{"compound": "NbMoTe₄", "space_group": "P-6m2, no. 187", "system": "substitutional Sb impurity at the Te site (Sb_Te) (next to 3 Mo), biaxial ε∥ = +2.4% on (0001), 6.25% Sb", "method": "r2SCAN+rVV10", "remark": "doubtful: the cells may differ in a second way, such as a distortion that only some of them made, so their differences needn't come from the stated change", "density of states within about 0.4 eV of the Fermi level [states/eV per atom]": 0.478}
{"compound": "(100)-oriented ferroelectric orthorhombic ZrO₂ surface", "system": "d_slab = 10.6 Å", "experimental value": "bulk ZrO2 (monoclinic, P21/c): smallest direct gap 5.3 eV (electron energy loss spectroscopy)", "method": "HSE06@PBE", "calculated smallest direct gap [eV]": 5.640}
{"compound": "MgCdSnSiO6", "space_group": "R3", "system": "neutral Mg vacancy, 70-atom cell", "method": "r2SCAN", "mean outward shift of the defect site's first shell of neighbours [Å]": 0.119, "largest shift of a host atom [Å]": 0.201}
{"compound": "TiN", "system": "substitutional Mo impurity at the Ti site (Mo_Ti), 1/16 substitution", "method": "LDA", "remark": "doubtful", "substitution energy [eV]": 3.2}
{"compound": "ordered Ta₀.₅Nb₀.₅C", "space_group": "P-6m2, no. 187", "system": "substitutional Pb impurity at the Ta site (Pb_Ta) (site 1 of 2), 1/9 substitution", "method": "MACE-MPA-0 (machine-learned potential)", "substitution energy [eV]": 5.0}
{"compound": "sulvanite Cu₃NbS₄", "system": "substitutional Pb impurity at the Cu site (Pb_Cu), 1/12 substitution", "method": "PBEsol", "lattice constant a [Å]": 5.485, "mean distance from the doped site to its 4 nearest neighbours [Å]": 2.927, "change in volume per atom [%]": 3.243}
{"compound": "MgIn₂Se₄", "space_group": "R-3m, no. 166", "system": "2D form, 2 layers thick", "method": "r2SCAN", "ionization energy [eV]": 5.6}
{"compound": "Ag", "space_group": "Fm-3m", "system": "(111) surface, 21.1 Å film", "experimental value": "Ag (Fm-3m): mean surface energy 1.14 J/m² (crystal-vapor)", "method": "PBE", "remark": "doubtful: it includes the strain energy of another functional's geometry", "surface energy [J/m2]": 0.7}
{"compound": "Na2HgSn", "space_group": "F-43m", "system": "neutral Sn vacancy, 32-atom cell", "method": "PBEsol", "density of states within about 0.4 eV of the Fermi level [states/eV per atom]": 0.245}
{"compound": "(111)-oriented GdPt₃ surface", "space_group": "Pm-3m, no. 221", "system": "d_slab = 9.4 Å", "method": "r2SCAN", "net moment [μB/atom]": 1.8}
{"compound": "Mg2Cd2SeTe3", "space_group": "Pmmm", "system": "neutral Se vacancy, 32-atom cell, from the pure elements", "method": "AM05", "remark": "doubtful: it includes the strain energy of another functional's geometry", "defect formation energy [eV]": 2.4}
{"compound": "PbSi₃C₃Sn", "system": "neutral Sn-on-Pb antisite defect (Sn_Pb) in a sheet, periodic cell with 32 atoms", "method": "PBE+D3", "remark": "doubtful", "work function [eV]": 4.1}